Computed values

HfY2MgO6 (R-3) by DFT (LDA) (remark: without LO-TO splitting) => highest Γ-point phonon frequency 711 1/cm
AgFr4Br3 (Cmmm) by DFT (PBEsol) (remark: without LO-TO splitting) => highest Γ-point phonon frequency 77 1/cm
Zn3BeTe4 (Pm) by DFT (r2SCAN) (remark: without LO-TO splitting) => highest Γ-point phonon frequency 427 1/cm
Zn5Se4Te (I-4m2), (100) plane strained biaxially by +1% by DFT (r2SCAN) (remark: without LO-TO splitting) => highest Γ-point phonon frequency 232 1/cm
Sn2CuAg (P4/mmm) by DFT (PBEsol) (remark: without LO-TO splitting) => highest Γ-point phonon frequency 122 1/cm
Al2InB2As5 (R3m) by DFT (PBEsol) (remark: without LO-TO splitting) => highest Γ-point phonon frequency 624 1/cm
AlMgCu6 (Fm-3m) by DFT (r2SCAN) (remark: without LO-TO splitting) => highest Γ-point phonon frequency 332 1/cm
HgCd2S2Te (Imm2) by Stillinger-Weber (force field) (remark: without LO-TO splitting) => highest Γ-point phonon frequency 369 1/cm
Cu2CaSi (P6_3/mmc) by PET-MAD-S 1.6 (machine-learned potential) (remark: without LO-TO splitting) => highest Γ-point phonon frequency 357 1/cm
GeSiC2 (P-6m2), -1% uniaxial strain parallel to [11-20] by r2SCAN+D3(BJ) (remark: without LO-TO splitting) => highest Γ-point phonon frequency 953 1/cm
LaBa2SbO6 (C2/m) by r2SCAN+D3(BJ)-ATM (remark: without LO-TO splitting) => highest Γ-point phonon frequency 727 1/cm
Cd3MgSeTe3 (Pm), constrained to the MgCd3STe3 lattice by DFT (PBEsol) (remark: without LO-TO splitting) => highest Γ-point phonon frequency 284 1/cm
Ba4SiGeO8 (Pmn2_1), at a pressure of 8 GPa by rigid-ion Morse (force field) (remark: without LO-TO splitting) => highest Γ-point phonon frequency 961 1/cm
Co2Al3 (P-3m1) by optB88-vdW (remark: without LO-TO splitting) => highest Γ-point phonon frequency 375 1/cm
Ba2H3Br (P-3m1) by hybrid DFT (HSE06) (remark: without LO-TO splitting) => highest Γ-point phonon frequency 896 1/cm
AlSc6N7 (I4/mmm) by PET-OMAD-S (machine-learned potential) (remark: without LO-TO splitting) => highest Γ-point phonon frequency 770 1/cm
α-tin(II) sulfide (Pnma), (100) plane strained biaxially by -2% by DFT (r2SCAN) (remark: without LO-TO splitting) => highest Γ-point phonon frequency 291 1/cm
solid hydrogen peroxide (HO) (P4_12_12), +2.4% equibiaxial strain in (110), other strain components zero by DFT (LDA) (remark: doubtful: the cell may not be fully relaxed; without LO-TO splitting) => highest Γ-point phonon frequency 2567 1/cm
Bi2Mg4AsPO12 (Amm2) by DFT (PBEsol) (remark: without LO-TO splitting) => highest Γ-point phonon frequency 1088 1/cm
CdZn5MgTe7 (Cm) by MACE-MPA-0 (machine-learned potential) (remark: without LO-TO splitting) => highest Γ-point phonon frequency 242 1/cm
1T-palladium diselenide by r2SCAN+rVV10 (remark: without LO-TO splitting) => highest Γ-point phonon frequency 231 1/cm [experiment: PdSe2 (orthorhombic puckered pentagonal layered, Pbca): highest zone-centre phonon 271.5 cm⁻¹ (300 K, Raman)]
Ti3N (P6_322) by hybrid DFT (HSE06) (remark: without LO-TO splitting) => highest Γ-point phonon frequency 597 1/cm
InAlHg4Sr2Si2 (C2) by DFT (PBEsol) (remark: without LO-TO splitting) => highest Γ-point phonon frequency 318 1/cm
In2SeS (P2/m) by PET-OMAD-S (machine-learned potential) (remark: doubtful: it relaxed to a cell whose proportions differ from the given one's by over 8%; without LO-TO splitting) => highest Γ-point phonon frequency 296 1/cm